{"formula": "Al₃B₃N₅P", "sg": "No. 38", "xc": "DFT (LDA)", "electron band mass [m0]": 0.48}
{"formula": "aluminum antimonide", "sg": "No. 63", "xc": "DFT-PBE", "remark": "doubtful: it relaxed to a cell whose proportions differ from the given one's by over 8%", "DOS near E_F (about ±0.2 eV) [states/eV per atom]": 0.393, "average Fermi velocity [10⁵ m/s]": 7.586, "total energy per atom referenced to the zinc-blende (B3) structure [meV per atom]": 196.5}
{"formula": "RbCa2AsSe", "sg": "I-4m2", "xc": "r2SCAN+D3(BJ)", "reciprocal of the direction-averaged inverse hole effective mass [m0]": 1.341}
{"formula": "ScBN₂", "sg": "No. 156", "xc": "DFT-PBEsol", "remark": "without LO-TO splitting", "maximum zone-center phonon frequency (no LO-TO splitting) [cm^-1]": 1064}
{"formula": "Y₆ScGaN₈", "sg": "No. 166", "xc": "DFT-HSE06", "calculated direct gap E_g,dir [eV]": 1.853}
{"formula": "HfTi3AlN3", "sg": "P-3m1", "case": "+1% uniaxial strain along [0001], other dimensions held", "xc": "DFT-PBE", "energy difference ΔE with respect to the unstrained lattice [meV per atom]": 1.257, "uniaxial stress (tension positive) [GPa]": 3.308}
{"formula": "Hf₅ZrN₆", "sg": "No. 189", "xc": "DFT-PBE", "DOS near E_F (about ±0.4 eV) [states/eV per atom]": 0.264}
{"formula": "magnesite (magnesium carbonate)", "sg": "No. 167", "xc": "DFT-PBE", "reciprocal of the direction-averaged inverse hole effective mass [m0]": 3.043}
{"formula": "GaAl₄P₄As", "sg": "No. 160", "case": "at a pressure of 6 GPa", "xc": "HSE06+D3(BJ)", "calculated VBM–CBM gap [eV]": 1.9}
{"formula": "LuTlPI", "sg": "No. 160", "case": "-1.2% biaxial strain parallel to (0001)", "xc": "TASK", "calculated VBM–CBM gap [eV]": 2.6}
{"formula": "Y3TaO7", "sg": "C2221", "xc": "DFT-PBEsol", "reciprocal of the direction-averaged inverse hole effective mass [m0]": 1.843}
{"formula": "ordered W₀.₁₂₅Mo₀.₈₇₅N", "sg": "No. 187", "case": "-3% strain along [1-100], no Poisson relaxation", "xc": "DFT-PBEsol", "remark": "doubtful: the average over energy may be far from the value at the Fermi level itself, and can even change the other way", "DOS near E_F (about ±0.4 eV) [states/eV per atom]": 0.378}
{"formula": "BaCaSn₂O₆", "sg": "No. 225", "xc": "rigid-ion Morse (force field)", "remark": "without LO-TO splitting", "maximum zone-center phonon frequency (no LO-TO splitting) [cm^-1]": 874}
{"formula": "Al₂SnO₅", "sg": "No. 62", "xc": "DFT-PBE", "reciprocal of the direction-averaged inverse hole effective mass [m0]": 4.471}
{"formula": "Ru₃Ni", "sg": "No. 187", "xc": "DFT-r2SCAN", "bulk modulus K [GPa]": 300}
{"formula": "RuSi2", "sg": "I4/mmm", "xc": "DFT-PBE", "DOS near E_F (about ±0.2 eV) [states/eV per atom]": 0.638, "average Fermi velocity [10⁵ m/s]": 4.773, "total energy relative to the CaF₂-type structure [meV per atom]": 7.08}
{"formula": "wurtzite gallium nitride", "sg": "No. 186", "case": "+3% (0001) biaxial strain, out-of-plane dimension fixed", "xc": "DFT-PBEsol", "remark": "without LO-TO splitting", "maximum zone-center phonon frequency (no LO-TO splitting) [cm^-1]": 639, "expt.": "unstrained GaN (P63mc): highest zone-centre phonon = 692 cm⁻¹ (300 K, inelastic x-ray scattering)"}
{"formula": "CaF2-type nickel disilicide", "case": "uniaxial strain ∥ [001]: -3%", "xc": "DFT-PBE", "lowest zone-center optical phonon frequency (negative if imaginary) [cm^-1]": 295.2}
{"formula": "germanium selenide", "case": "freestanding sheet, under an in-plane biaxial strain of +0.5%", "xc": "DFT-PBE", "remark": "doubtful", "electron affinity (EA) [eV]": 3.3}
{"formula": "wurtzite indium phosphide", "xc": "SCAN", "c33 [GPa]": 139.9, "c44 [GPa]": 29.08}
{"formula": "La₂ScNb", "sg": "No. 25", "xc": "WC", "calculated VBM–CBM gap [eV]": 0.0}
{"formula": "ordered In₀.₅Ga₀.₅S", "case": "freestanding sheet", "xc": "PBE0@PBE", "calculated VBM–CBM gap [eV]": 3.5}
{"formula": "TaMo₂", "sg": "No. 69", "xc": "DFT-PBE", "ΔE_f [eV per atom]": -0.1}
{"formula": "ZrTi4N5", "sg": "I4/m", "xc": "WC", "DOS near E_F (about ±0.2 eV) [states/eV per atom]": 0.424}
{"formula": "ordered Ga₀.₂₅Al₀.₇₅N", "sg": "No. 6", "case": "-1% biaxial strain parallel to (010)", "xc": "DFT-r2SCAN", "electron band mass [m0]": 0.29}
{"formula": "niobium digermanide", "sg": "No. 139", "xc": "DFT-PBEsol", "bulk modulus K [GPa]": 156}
{"formula": "ordered Zr₀.₅Hf₀.₅O₂", "sg": "No. 115", "xc": "DFT-PBE", "volumetric mass density [g cm⁻³]": 8.113, "nearest-neighbor distance averaged over all atoms [angstrom]": 2.072, "cell length a [angstrom]": 3.605, "c [angstrom]": 5.255, "mean bond length between the Hf site and its 4 nearest neighbours [angstrom]": 2.067}
{"formula": "ordered Sc₀.₂₅Al₀.₇₅N", "sg": "No. 221", "xc": "GW (G0W0 from PBE)", "calculated VBM–CBM gap [eV]": 3.5}
{"formula": "Pb₃Hg₂Se₅", "sg": "No. 12", "xc": "DFT-r2SCAN", "V/N [Å3/atom]": 27}
{"formula": "Ta2CrC3", "sg": "Immm", "case": "+1% biaxial strain in the (001) plane", "xc": "DFT-PBEsol", "V/N [Å3/atom]": 10}
{"formula": "Rb₂Li₂TeSe₃", "sg": "No. 156", "case": "at a pressure of 0.5 GPa", "xc": "GLLB-SC", "electron band mass [m0]": 0.54}
{"formula": "HfSSe", "case": "freestanding sheet", "xc": "DFT-PBEsol", "calculated direct gap E_g,dir [eV]": 1.651}